Simulation summary

According to PBEsol, MnSi [No. 221] has a mean atomic volume of 10.7 Å3/atom. Experimentally, MnSi (P213) has a volume of 11.84 Å³/atom (diffraction).